Benchmark for Ta2AlC MAX phase (P63/mmc)

### Transverse speed of sound
| source | value | notes |
|---|---|---|
| DFT-PBEsol | 3.339 km/s | calculated |
| DFT-r2SCAN | 3.33 km/s | calculated |
| DFT-HSE06 | 3.318 km/s | calculated |
| PET-MAD-S 1.6 (machine-learned potential) | 2.965 km/s | calculated |
| lab | 3250 m/s, or 3.25 km/s | 211 MAX phase |

### Band gap
| source | value | notes |
|---|---|---|
| DFT-r2SCAN | 0.00 eV | calculated |
| rev-vdW-DF2 | 0.00 eV | calculated |
| DFT-HSE06 | 0.00 eV | calculated |
| OFR2 | 0.00 eV | calculated |
| r2SCAN+SOC | 0.00 eV | calculated |
| DFT (LDA) | 0.00 eV | calculated |
| HISS | 0.00 eV | calculated |
| HISS+SOC | 0.00 eV | calculated |
| HSE12s+SOC | 0.00 eV | calculated |
| DFT-PBE | 0.00 eV | calculated |
| WC | 0.00 eV | calculated |
| HSEsol+SOC | 0.00 eV | calculated |
| HLE17 | 0.00 eV | calculated |
| DFT-PBEsol | 0.00 eV | calculated |
| lab | 0 eV | 211 MAX phase, a metal, no gap |

### Lattice constant c
| source | value | notes |
|---|---|---|
| DFT (LDA) | 13.75 Å | calculated |
| LAK | 14.01 Å | calculated |
| r2SCAN+D4 | 13.91 Å | calculated |
| RPBE | 14.04 Å | calculated |
| DFT-PBEsol | 13.86 Å | calculated |
| PBE0 | 13.86 Å | calculated |
| DFT-HSE06 | 13.86 Å | calculated |
| DFT-r2SCAN | 13.93 Å | calculated |
| revTPSS | 13.88 Å | calculated |
| DFT-PBE | 13.96 Å | calculated |
| BLYP | 13.99 Å | calculated |
| AM05 | 13.86 Å | calculated |
| r2SCAN0 | 13.85 Å | calculated |
| HSE06+D3 | 13.68 Å | calculated |
| lab | 13.8 Å | MAX phase |
| lab | 13.854 Å | polycrystal, experiment |
| lab | 13.863 Å | powder, X-ray diffraction |
| lab | 13.83 Å | - |